Compound & Space group & Case & Method & Remark & Result & experiment \\
\hline
ordered Sn$_{0.5}$Ge$_{0.5}$C$_{7}$ & #111 & - & GFN1-xTB (tight binding) & - & cell volume per atom 7.3 Å^3/atom & - \\
Fe3NiN & Pm-3m & -1.5% uniaxial strain along [110] & BLYP & - & theoretical electronic band gap 0.00 eV & - \\
ZrSSe & #156 & lattice parameters set to SnSSe values & LAK & - & theoretical electronic band gap 1.02 eV & ZrSSe (P-3m1): band gap = 1.46 eV (single crystal, n-type, approximate) \\
ScGaAl2N4 & Pm & -1.6% biaxial strain in the (001) plane & DFT (PBE) & - & maximum first-shell Sc–neighbour separation r$_{max}$ 2.135 Å; relative change in the (001) interplanar spacing 1.297 % & - \\
MoIr & #166 & - & rSCAN & - & cell volume per atom 14.9 Å^3/atom & MoIr (Pmma): volume = 14.64 Å³/atom (diffraction) \\
MnNiSb$_{2}$ & #164 & - & DFT (PBE) & not the ground state & heat of formation -0.12 eV/atom & - \\
Mn2RuPtAs2 & Pmn21 & - & MACE-MPA-0 (machine-learned potential) & - & softest optical mode frequency at q = 0 (negative if unstable) 34.84 1/cm & - \\
SrPr$_{2}$Mn$_{3}$O$_{9}$ & #15 & - & PBE+U & - & heat of formation -2.81 eV/atom & - \\
ordered GaP$_{0.75}$As$_{0.25}$ & #38 & - & MACE-MPA-0 (machine-learned potential) & - & cell volume per atom 21.5 Å^3/atom & - \\
NaCoZr$_{2}$F$_{11}$ & #12 & - & PBE+U & - & largest single-site spin moment (m$_{max}$) 2.715 μ_B & - \\
ordered Rb$_{0.5}$K$_{0.5}$Cu & #225 & at a pressure of 2 GPa & DFT (r2SCAN) & - & near-Fermi-level density of states (DOS, window half-width ≈ 0.2 eV) 0.086 states/eV per atom & - \\
MoCoP$_{2}$ & #164 & - & DFT (PBE) & - & cell volume per atom 13.2 Å^3/atom & - \\